At the r2SCAN level, Ti2Os3Ge in P-3m1 shows a formation energy per atom of -0.57 eV/atom.

Experiment gives BaZrO3 (Pm-3m) a volume of 14.73 Å³/atom (diffraction). According to r2SCAN, cubic BZO has a mean atomic volume of 14.9 A^3/atom.

At the r2SCAN level, rock-salt tantalum monocarbide (face: (1 1 1), rich: C) shows a surface energy of the most stable (111) termination in the C-rich limit of 3.31 J/m² and a work function of the most stable (111) termination in the C-rich limit of 4.86 eV.

According to the study of a defect (r2SCAN, against HSE06's band edges), interstitial H in LiGaZrSn2Ta2O13 in P21 has a defect formation energy E_f (E_F at midgap, most favorable chemical potentials) of -0.22 eV.

According to r2SCAN+rVV10, tetragonal Sc3RuBr4 in #87 has a calculated density of 4.06 g/cm³, an energy relative to the most stable decomposition products of 58 meV atom⁻¹, a cohesive energy E_c of 4.61 eV/atom and a DOS at the Fermi level of 0.33 per eV per atom.

At the r2SCAN+rVV10 level, the (100) face of monoclinic SrHfGe2O7 in #5 (remark: a learned potential puts a cut that couldn't be used 0.12 J/m² lower) shows a χ (semilocal DFT) of 3.64 eV and an ionisation potential from a semi-local functional of 8.15 eV.

At the r2SCAN level, rhombohedral Ba7LaCo3FeMo4O24 in #160 shows a calculated density of 6.69 g/cm³, an energy relative to the most stable decomposition products of 26 meV atom⁻¹, a cohesive energy E_c of 5.75 eV/atom and a DOS at the Fermi level of 0.11 per eV per atom.

According to r2SCAN+rVV10, KZr6Te2 in I4/mmm has a formation energy per atom of -0.53 eV/atom.